Formula & Symmetry & Case & Theory & Remark & Result & experiment \\
\hline
HfPd6Zn5 & Cmmm & (010) surface, 12.0 Å film & r²SCAN & - & work function 4.4 eV & - \\
Zr2Sb & I4/mmm & (100) facet, film thickness 10.2 Å & r2SCAN+SOC & - & calculated band gap 0.0 eV & - \\
SrRhF6 & R-3m & neutral hydrogen in an interstitial position, supercell size: 24 atoms & r²SCAN & - & net spin moment of the cell 2 μB; largest spin moment on one atom 0.601 μB & - \\
La2Rh3ZnSi4 & P-4m2 & neutral zinc vacancy, 40-atom host supercell, chemical potentials taken from the elemental phases & MS-B86bl & doubtful: it includes the strain energy of another functional's geometry & formation energy 1.3 eV & - \\
HgSe & C2 & - & r2SCAN+D3(BJ) & - & volume 26 Å³/atom & HgSe (F-43m): volume = 28.15 Å³/atom (diffraction) \\
Al2GeTe & I-42d & (110) surface, 14.8 Å film & SCAN & doubtful: it includes the strain energy of another functional's geometry & surface energy 0.7 J/m2 & - \\
SrAg2Al2 & Cmme & germanium incorporated on the aluminum sublattice (4-fold site), site fraction 1/12 & HSE06 & - & substitution energy 0.0 eV & - \\
Zr4TaN4 & I4/m & - & PET-MAD-S 1.6 (machine-learned potential) & - & formation energy -1.7 eV/atom & - \\
V3Al & Pm-3n & - & PBEsol & - & density of states within about 0.4 eV of the Fermi level 1.495 states/eV per atom & - \\
LaCoPoO6 & P312 & (11-20) facet, film thickness 5.2 Å & PBEsol+SOC & - & ionization energy 5.9 eV & - \\
VPt2Pd6 & Fmmm & cobalt incorporated on the platinum sublattice, site fraction 1/6 & PET-OMat-S (machine-learned potential) & - & substitution energy 0.4 eV & - \\
AgMnInTe3 & P1 & neutral antisite silver on the manganese sublattice, 36-atom host supercell, chemical potentials taken from the elemental phases & PET-OMat-S (machine-learned potential) & - & formation energy 0.0 eV & - \\